Computed values

w-BN (space group P63mc), -1% biaxial strain in the (10-10) plane; PBEsol; volume per atom: 5.8 Å3/atom [observed: unstrained BN (F-43m): volume 5.91 Å³/atom (diffraction)]
orthorhombic HfGeSi<sub>2</sub>O<sub>8</sub> (space group Pmmm, #47); PET-OMat-S (machine-learned potential); G<sub>H</sub>: 124.8 GPa; aggregate Young's modulus Y (VRH): 315.9 GPa; Poisson's ratio ν<sub>H</sub> in the Hill approximation: 0.265; longitudinal wave velocity of the polycrystalline aggregate: 7.960 km/s; aggregate shear-wave velocity V<sub>S</sub>: 4.498 km/s; Θ<sub>D</sub> (elastic): 696.9 K
tetragonal sodium indium telluride (NaInTe<sub>2</sub>) (space group I4/mcm, #140), P = 1 GPa; PBEsol; effective mass of electrons: 0.20 m_e
ScAl3N4 (space group Pm-3m); PET-OMAD-S (machine-learned potential); longitudinal wave velocity of the polycrystalline aggregate: 11.14 km/s; aggregate shear-wave velocity V<sub>S</sub>: 6.914 km/s; Θ<sub>D</sub> (elastic): 1084 K
orthorhombic titanium tin sulfide (TiSnS<sub>4</sub>) (space group Imma, #74), ε_[100] = +2%, uniaxial; PBE; maximum first-shell Ti–neighbour separation r<sub>max</sub>: 2.489 Å; mean lateral strain ε<sub>lat</sub>: -0.446 %
Ga2AlP3 (space group Imm2); HSE06@PBE; theoretical band gap: 2.37 eV
rock-salt RbF (space group Fm-3m); PBE; volume per atom: 23.7 Å3/atom [observed: volume 22.43 Å³/atom (diffraction)]
TaSiC2 (space group Pmm2); PBEsol; ρ: 8.463 g/cm³; mean NN distance: 1.814 Å; a-axis lattice constant: 2.582 Å; cell length b: 2.873 Å; lattice parameter c: 6.163 Å; average nearest-neighbor distance at the 2-coordinate Ta site: 2.297 Å
tetragonal ordered Ga<sub>0.8</sub>Al<sub>0.2</sub>As (space group I-4, #82), biaxially strained by -2.4% in the (001) plane; PBEsol; a-axis lattice constant: 8.780 Å; lattice parameter c: 5.817 Å; ρ: 5.040 g/cm³; mean NN distance: 2.441 Å; minimum first-shell distance around Ga: 2.444 Å; maximum first-shell Ga–neighbour separation r<sub>max</sub>: 2.445 Å
Pd2Ni2AuIn5 (space group Pm), -2% biaxial strain in the (001) plane; PBEsol; volume per atom: 18.0 Å3/atom
Sr2AlSbO6 (space group Fm-3m); PW91; theoretical minimum direct band gap: 1.903 eV
Sc4In3N7 (space group C2/m), +2% uniaxial strain along [010]; r2SCAN (remark: without LO-TO splitting); maximum zone-center phonon frequency (no LO-TO splitting): 599 cm^-1